Simulation summary

formula & space group & case & functional & remark & result & lab value \\
\hline
ZnHg$_2$CdTe$_4$ & I$\bar{4}$ & +1.6% biaxial strain in the (001) plane & CAM-B3LYP & - & computed smallest direct gap 2.830 eV & - \\
GaTi$_3$N$_2$ & P6$_3$/mmc & at 7.5 GPa & HISS & - & volume 11.1 Å³/atom & - \\
BiSr$_2$SbO$_4$BrCl & Pm & at 2 GPa & DFT (PBEsol) & - & volume 20.7 Å³/atom & - \\
Mg4CuO5 & Immm & - & r2SCAN meta-GGA & - & volume 9.3 Å³/atom & - \\
Pb$_2$TiSrO$_6$ & F$\bar{4}$3m & - & DFT (PBEsol) & - & volume 13.4 Å³/atom & - \\
SnPbLi$_2$O$_4$ & P$\bar{6}$m2 & - & DFT (PBEsol) & - & volume 14.3 Å³/atom & - \\
AgNiCo$_8$ & P3m1 & +1% biaxial strain in the (11-20) plane & SevenNet-0 (machine-learned potential) & - & energy relative to the unstrained cell 1.884 meV/atom; mean in-plane stress, positive in tension 2.543 GPa & - \\
C16H12N2O8PtS4 & P-1 & at 8 GPa & TM & doubtful & hole mass (harmonic mean over directions) 6.436 m_e & - \\
PdMn & P4/mmm & +2% biaxial strain in the (001) plane & PBEsol+SOC & not the ground state & net magnetic moment 2.20 μB/atom & - \\
UAsTe & I4/mmm & - & DFT (PBEsol) & - & net magnetic moment 0.66 μB/atom & saturation moment per atom 0.43 μB (magnetization) \\
C6H5NO2 & P-1 & - & HSE06+D3 & - & computed band gap 4.51 eV & - \\
C$_{10}$H$_6$Cl$_2$CuI$_4$N$_2$ & P$\bar{1}$ & - & LDA+U & - & largest spin moment on one atom 0.529 μB & - \\
AgZn$_2$S$_4$ & Fd$\bar{3}$m & - & DFT-LDA & - & computed band gap 0.00 eV & - \\
B2 CoFe & Pm-3m & +1.5% biaxial strain in the (110) plane & DFT (PBEsol) & - & orbital moment of the most magnetic element 0.055 μB; energy relative to the unstrained cell 5.813 meV/atom; mean in-plane stress, positive in tension 5.808 GPa & - \\
W$_3$S$_2$Se$_2$Te$_2$ & P3m1 & P3m1 order with 8% unlike pairs & GW (G0W0 from r2SCAN) & - & computed band gap 0.98 eV & - \\
NiCo$_3$Fe$_3$ & I4mm & +1.2% biaxial strain in the (110) plane & EAM (force field) & - & energy relative to the unstrained cell 0.652 meV/atom; mean in-plane stress, positive in tension 0.672 GPa & - \\
YCr2Ge2 & I4/mmm & at 7.5 GPa & DFT (PBEsol) & - & volume 15.7 Å³/atom & - \\
CoTi & Pm$\bar{3}$m & +2% biaxial strain in the (110) plane & MEAM (force field) & - & energy relative to the unstrained cell 10.81 meV/atom; mean in-plane stress, positive in tension 6.644 GPa & - \\
TbCs$_3$F$_6$ & Fm$\bar{3}$m & - & HSE06+SOC & - & net magnetic moment 0.59 μB/atom & - \\
hafnium titanate & P$\bar{4}$2$_1$m & +1.6% biaxial strain in the (001) plane & AM05 & - & computed smallest direct gap 2.485 eV & - \\
Pb$_2$HfCaO$_6$ & F$\bar{4}$3m & - & r2SCAN meta-GGA & - & mean electron effective mass 0.37 m_e & - \\
Zn$_4$Cu$_2$La$_3$ & C2/m & +1.2% shear strain between [100] and [010] & SOGGA11 & - & density of states within about 0.2 eV of the Fermi level 0.860 states/eV per atom & - \\
TiS2Br2 & C2/m & - & PET-OMAD-S+D3(BJ) (machine-learned potential) & - & volume 21.5 Å³/atom & - \\
In$_4$GeTe$_3$ & I4/mmm & - & MACE-MPA-0 (machine-learned potential) & - & elastic constant C44 12.89 GPa; Poisson's ratio (Hill average) 0.311; longitudinal speed of sound in a polycrystal 3.094 km/s; transverse speed of sound in a polycrystal 1.620 km/s; elastic Debye temperature 174.8 K & - \\
HfTiGe2O8 & Imm2 & - & PET-OMat-S (machine-learned potential) & - & volume 10.8 Å³/atom & - \\
AuTa$_4$C$_2$Sb & P$\bar{6}$m2 & - & MS-PBEl & doubtful: it includes the strain energy of another functional's geometry & formation energy -0.37 eV/atom & - \\
RhZnTi$_4$ & P4/nmm & at 8 GPa & PET-MAD-S 1.6 (machine-learned potential) & - & volume 14.8 Å³/atom & - \\
Co$_3$MoSi$_5$ & P3m1 & on the lattice of MoPt3Si5 & PET-OMat-S (machine-learned potential) & - & elastic constant C11 153.6 GPa; elastic constant C12 30.00 GPa; elastic constant C13 13.74 GPa; elastic constant C33 105.5 GPa; elastic constant C44 -27.01 GPa & - \\
AlAu$_2$BSe$_4$ & I$\bar{4}$ & - & HSE06 hybrid DFT & - & formation energy -0.30 eV/atom & - \\
La4BiSbSe2 & P2/m & - & DFT-LDA & - & density of states within about 0.2 eV of the Fermi level 0.413 states/eV per atom & - \\
CdMgTe$_2$ & Amm2 & - & r2SCAN meta-GGA & - & onset of strong absorption (10 per μm) 2.883 eV; reflectance at 589 nm 23.20 %; refractive index at 589 nm 2.851; extinction coefficient at 589 nm 0.135; refractive index at 193 nm 1.687; extinction coefficient at 193 nm 2.501 & - \\
Sn$_2$SiSSe$_5$ & P3m1 & - & CAM-B3LYP & - & computed band gap 3.54 eV & - \\